Computed values

PBE gives cubic LaAlO3 [Pm-3m] (+2% biaxial strain in the (111) plane, other dimensions held) (remark: doubtful) a harmonic mean of the directional hole effective masses of 0.871 mₑ. optB88-vdW gives ZrSiC2 [R3m, rhombohedral] a harmonic mean of the directional hole effective masses of 0.700 mₑ. revPBE+D3(BJ) predicts that CsKCl2 [Cmcm] (on the lattice of CsAgCl2) has a harmonic mean of the directional hole effective masses of 2.314 mₑ. PBE gives BaSrTi2O6 [Cm] (+1.5% biaxial strain in the (001) plane) an a of 5.765 Å, a b lattice parameter of 5.744 Å, a cell length c of 7.876 Å, a crystal density of 5.306 g/cm³, a mean nearest-neighbour distance of 2.054 Å and a shortest Sr nearest-neighbour distance of 2.647 Å. PBEsol gives In3P2Sb [I-4m2] (at 4.5 GPa) a theoretical energy band gap of 0.18 eV. PBE predicts that InGaAl2P4 [Pm] (Pm order with 62% unlike pairs) has a theoretical energy band gap of 1.35 eV. PBE gives zincblende AlP [F-43m, cubic] (remark: without LO-TO splitting) a highest optical phonon frequency at Γ of 428 1/cm. In experiments on it, the zone-centre TO phonon is 54.5 meV, or 440 cm⁻¹ (zincblende). LDA predicts that M'-type YTaO4 (+3% biaxial strain in the (100) plane, other dimensions held) has an effective mass of electrons of 1.71 mₑ. revPBE gives CuAu-I ordered In0.5Ga0.5As (-0.75% biaxial strain in the (001) plane) (remark: without LO-TO splitting) a highest optical phonon frequency at Γ of 228 1/cm. r2SCAN gives zinc-blende GaAs [F-43m] a mean atomic volume of 22.7 Å^3/atom. When it is measured, the volume is 22.59 Å³/atom (diffraction). PBEsol gives WMnCo2P2 [Pmn21, orthorhombic] a mean atomic volume of 11.4 Å^3/atom. PBEsol gives 8H-ZnS [P63mc, hexagonal] (-1.5% biaxial strain in the (0001) plane) a static dielectric constant of 8.8. In the lab, unstrained ZnS (sphalerite, F-43m) shows a static permittivity of 8.3 (at 10^12 Hz).